DFT results

Crystal	Space group	System	Theory	Remark	Result	experimental value
ScCuSn	P63mc	-	r²SCAN	-	ΔH_f -0.60 eV atom⁻¹	-
Si4GeC3	P-43m	-	r²SCAN	-	density of states within about 0.2 eV of the Fermi energy 0.112 states/eV per atom	-
CdCa4SrSe6	C2/m	-	HSE	-	theoretical band-gap energy 2.89 eV	-
CaLaAuCu	F-43m	-	r²SCAN	-	compression modulus 60 GPa	-
SnSrO3	R-3	-	r2SCAN+D3(BJ)-ATM	-	ω_max(Γ) of the simulation cell 622.7 cm-1	-
CaZrCu2	P4/mmm	-	r²SCAN	-	density of states within about 0.2 eV of the Fermi energy 0.875 states/eV per atom; direction-averaged Drude plasma frequency 4.141 eV; basal-plane Drude plasma energy ħω_p 4.813 eV; mean ρ_0 × λ over crystal directions 12.69 10⁻¹⁶ Ω m²; (ρλ)_ab 9.609 10⁻¹⁶ Ω m²; bulk resistivity × MFP, c direction 35.32 10⁻¹⁶ Ω m²	-
YZnAsO	P4/nmm	-	LAK	doubtful: it includes the strain energy of another functional's geometry	ΔH_f -2.01 eV atom⁻¹	-
BeAg2GeS4	I-4	-	GGA-PBEsol	-	average volume per atom 19.2 Å³/atom	-
Ir2PdMg3	Cmmm	-	SevenNet-0 (machine-learned potential)	-	compression modulus 127 GPa	-
CdCaNH	P6_3mc	-	r²SCAN	-	ΔH_f -0.44 eV atom⁻¹	-
ZnMgSSe	P-4m2	+2% biaxial strain in the (001) plane	HSE06+BSE	-	refractive index at λ = 589 nm from the Bethe–Salpeter equation 2.505	-
CoPt2Ni	P2/m	-1.2% biaxial strain in the (001) plane	WC	-	density of states within about 0.2 eV of the Fermi energy 1.268 states/eV per atom; Fermi velocity averaged over the Fermi surface 2.935 10⁵ m/s; degree of spin polarisation around E_F -68.10 %; largest local magnetic moment (spin contribution) 1.931 Bohr magnetons	-
Sc2AgLiS4	I-4	-	r²SCAN	-	directional harmonic mean hole mass ⟨1/m_h*⟩⁻¹ 2.038 mₑ	-
GaTi2N	R3m	on the lattice of Ti2AlN	r²SCAN	-	density of states within about 0.2 eV of the Fermi energy 0.445 states/eV per atom; Fermi velocity averaged over the Fermi surface 3.555 10⁵ m/s; direction-averaged Drude plasma frequency 3.604 eV; basal-plane Drude plasma energy ħω_p 3.975 eV; Drude plasma energy ħω_p along the c axis 2.712 eV; mean ρ_0 × λ over crystal directions 16.08 10⁻¹⁶ Ω m²	-
ZnTe	P6_3mc	at 1 GPa	HSE	-	theoretical lowest direct band-gap energy E_dir 2.276 eV	ZnTe (cubic, F-43m) at ambient pressure: band gap 2.2 eV (298 K)
NiSi2	Fm-3m	+1% biaxial strain in the (001) plane	HSE	-	average volume per atom 13.1 Å³/atom	unstrained NiSi2 (Fm-3m): volume 13.17 Å³/atom (diffraction)